Computed values

BeSSe$_4$ [I-4] by GGA-PBE (remark: doubtful: it includes the strain energy of another functional's geometry) → ΔE$_f$ 0.08 eV/atom
Heusler HfPd$_2$Ga, with the lattice vectors of HfPd$_2$Al by GGA-PBEsol → DOS within ~0.2 eV of E$_F$ 0.572 states/eV per atom, average v$_F$ 4.472 10⁵ m/s
SrGaSnH [P3m1], (0001) in-plane biaxial strain of +1.6% by MACE-MPA-0 (machine-learned potential) (remark: without LO-TO splitting) → top zone-centre optical mode 1144 cm^-1
CaGeO$_3$ [R-3c] by r²SCAN → V/N 14.4 Å³ per atom [measured: CaGeO3 (Pnma): volume 10.32 Å³/atom (diffraction)]
TiTaVC$_2$ [R3m] by PET-OMAD-S (machine-learned potential) → wavenumber of the lowest-lying optical phonon at the Brillouin zone centre (negative if imaginary) 135.2 cm^-1
CuAu-ordered Ga2AsP [P-4m2] by PBE0 → calculated band gap 2.57 eV [measured: Ga2AsP (alloy, F-43m): band gap 2.0 eV (300 K)]
AlAs, under biaxial strain of +1.6% in the (111) plane, other dimensions fixed by PBE+D3 → hole effective mass m$_h$* harmonically averaged over directions 0.217 m_e, E$_{strain}$ 6.212 meV per atom, direction-averaged in-plane stress σ$_{ip}$ (positive for tension) 2.626 GPa
ordered In$_{0.25}$Al$_{0.75}$P$_{0.5}$As$_{0.5}$ [P-4m2] by r²SCAN → hole effective mass m$_h$* harmonically averaged over directions 0.293 m_e
rhombohedral GeTe, (0001) in-plane biaxial strain of +1.2% by r²SCAN → E$_{strain}$ 2.182 meV per atom, direction-averaged in-plane stress σ$_{ip}$ (positive for tension) 1.104 GPa
GaAl2PAs2 [Cm] by GGA-PBE → ΔE$_f$ -0.48 eV/atom
ordered Cd$_{0.5}$Zn$_{0.5}$S [P-4m2], (001) in-plane biaxial strain of -2.4% by PET-OMAD-S+D3(BJ) (machine-learned potential) → wavenumber of the lowest-lying optical phonon at the Brillouin zone centre (negative if imaginary) 61.25 cm^-1
cubic CsCdBr$_3$ by GGA-PBE → effective mass of electrons 0.14 m_e